Simulation summary

BaPtZn (P63/mmc), +2% uniaxial strain along [11-20] | PET-OMat-S (machine-learned potential) | volume per atom: 27.0 Å³/atom
ZnPt3 (I4/mmm) | r²SCAN | volume per atom: 14.9 Å³/atom; vs expt.: ZnPt3 (Pm-3m): volume = 14.75 Å³/atom (diffraction)
In2TaF8 (C2/m) | rev-vdW-DF2 | volume per atom: 16.3 Å³/atom
GaAlW2S8 (Cm) | PET-OMat-S (machine-learned potential) | volume per atom: 19.2 Å³/atom
Al2SeSI2 (P-1) | LDA (remark: doubtful: it relaxed to a cell whose proportions differ from the given one's by over 8%) | volume per atom: 29.2 Å³/atom
Cu4RhNb (F-43m), at 9 GPa | HSE12 | volume per atom: 12.2 Å³/atom
ZrSn2O6 (P-31m) | PET-MAD-S 1.6 (machine-learned potential) | volume per atom: 12.2 Å³/atom
Zn4MgS2Se3 (R3m) | SG4 | volume per atom: 21.8 Å³/atom
Li2NaCsSe2 (P4mm) | r²SCAN | volume per atom: 26.6 Å³/atom
zinc-blende Si0.5Ge0.5 (F-43m), +0.5% biaxial strain in the (111) plane | LDA | volume per atom: 21.4 Å³/atom
LiOH (Ama2) | HSE | volume per atom: 7.7 Å³/atom; vs expt.: LiOH (P4/nmm): volume = 9.08 Å³/atom (diffraction)
PbRbSbBr4Cl2 (C2) | LDA (remark: doubtful: it relaxed to a cell whose proportions differ from the given one's by over 8%) | volume per atom: 34.9 Å³/atom
HfVN2 (I41/amd) | r²SCAN (remark: not the ground state) | volume per atom: 10.7 Å³/atom
FePdPt2 (P4/mmm), -1.5% uniaxial strain along [110] | GGA-PBEsol | volume per atom: 14.1 Å³/atom
Ba2GaO3Cl (P4/nmm) | r2SCAN+D3(BJ) | volume per atom: 17.5 Å³/atom
Al2NP (R3m), -1.2% biaxial strain in the (0001) plane | LDA | volume per atom: 14.4 Å³/atom